DFT results

Within r2SCAN meta-GGA, Nb8Mn (space group I4/mmm) is found to have a calculated E_gap of 0.00 eV.
Within GW (G₀W₀@r2SCAN), Ga4SnSb2Te (space group I-42m, no. 121) (start: r²SCAN) is found to have a calculated E_gap of 0.60 eV.
Cu2Al2TeS3 (space group C2) was studied in HSE06 hybrid DFT, where its calculated E_gap equals 2.39 eV.
CaSc2S4 (space group Pnma, no. 62) was studied in HSE06 hybrid DFT, where its calculated E_gap equals 2.22 eV.
Sc2GeTe4 (space group C2/m, no. 12) was studied in r2SCAN meta-GGA, where its calculated E_gap equals 1.07 eV.
Within HSE06 hybrid DFT, La17LuSc6O36 (space group P1, no. 1) is found to have a calculated E_gap of 5.61 eV.
LiCa4B3N6 (space group Im-3m, no. 229) was studied in GW (G₀W₀@r2SCAN), where its calculated E_gap equals 4.10 eV.
BaTaO2N (space group P4/mmm, no. 123) was studied in HSE06 hybrid DFT, where its calculated E_gap equals 1.53 eV. In experiments on BaTaO2N (Pm-3m), the optical gap is 1.9 eV (powder, optical absorption edge).
orthorhombic LaYO3 (space group Pnma) was studied in DD-r2SCANH with spin-orbit coupling, where its calculated E_gap equals 7.33 eV.
Within GGA-PBEsol, CaNbN2 (space group R-3m, no. 166) is found to have a calculated E_gap of 0.00 eV.
Within r2SCAN meta-GGA, HgNi2Se3 (space group P-3m1) is found to have a calculated E_gap of 0.00 eV.
Within DD-RSH-CAM with spin-orbit coupling, Ga2Se5 (space group C2/m, no. 12) is found to have a calculated E_gap of 2.04 eV.
Within HSE06 hybrid DFT, BiScO4 (space group Cmmm, no. 65) is found to have a calculated E_gap of 1.77 eV.
LuFeC2 (space group Amm2, no. 38) was studied in r2SCAN meta-GGA, where its calculated E_gap equals 0.00 eV.
NiSi8As8S7 (space group P1, no. 1) was studied in HSE06 hybrid DFT, where its calculated E_gap equals 1.04 eV.
CdZn4Te5 (space group I-4) (start: r²SCAN) was studied in GW (G₀W₀@r2SCAN), where its calculated E_gap equals 2.28 eV.
Sr2La2MgTi3O12 (space group P1) was studied in HSE06 hybrid DFT, where its calculated E_gap equals 3.66 eV.
Ti2SnO6 (space group C2/m, no. 12) was studied in HSE06 hybrid DFT, where its calculated E_gap equals 4.02 eV.
Within HSE06 hybrid DFT, SmMgIn (space group P-62m) (remark: 4f levels left out) is found to have a calculated E_gap of 0.00 eV.
Ag2GeSeS2 (space group Cmc21, no. 36) was studied in DD-RSH-CAM with spin-orbit coupling, where its calculated E_gap equals 1.82 eV.
Within HSE06 hybrid DFT, Pr2O2Te (space group I4/mmm, no. 139) (remark: 4f levels left out) is found to have a calculated E_gap of 2.36 eV. When it is measured, the band gap is 2.6 eV (powder, diffuse reflectance).
Within r2SCAN+rVV10, AgZn2GaS4 (space group I-42m, no. 121) is found to have a calculated E_gap of 2.04 eV.
Sr2YTaO6 (space group P21/c, no. 14) was studied in an optimally tuned hybrid with spin-orbit coupling, where its calculated E_gap equals 6.27 eV. Measurements on it find a band gap of 4.7 eV (powder, diffuse reflectance).
cubic BaZrO3 (space group Pm-3m) was studied in r2SCAN0, where its calculated E_gap equals 5.88 eV. When BaZrO3 (Pm-3m) is measured, the band gap is 5.33 eV (cubic perovskite).
defect chalcopyrite ZnAl2Te4 was studied in HSE06 hybrid DFT, where its calculated E_gap equals 2.53 eV.
CaPt7(SO4)8 (space group P-1, no. 2) was studied in HSE06 hybrid DFT, where its calculated E_gap equals 3.74 eV.
NaCaRh4Ge4 (space group P4/mmm, no. 123) was studied in r2SCAN meta-GGA, where its calculated E_gap equals 0.00 eV.
Within HSE06 hybrid DFT, RaTi2O5 (space group Pnma, no. 62) is found to have a calculated E_gap of 4.99 eV.
Bi23GaGe2O40 (space group P1, no. 1) was studied in r2SCANh, where its calculated E_gap equals 3.69 eV.
Within r2SCAN meta-GGA, CeGa3 (space group P63/mmc, no. 194) is found to have a calculated E_gap of 0.00 eV.
Within HSE06 hybrid DFT, YB3O6 (space group C2, no. 5) is found to have a calculated E_gap of 6.75 eV.
TlAs (space group C2/m) was studied in r2SCAN+rVV10, where its calculated E_gap equals 0.00 eV.